Simulation summary

When BaNd2CuO5 in P4/mbm is calculated with DFT (r2SCAN), the mean atomic volume is 14.6 Å³ per atom. In experiments on it, the volume is 14.52 Å³/atom (diffraction).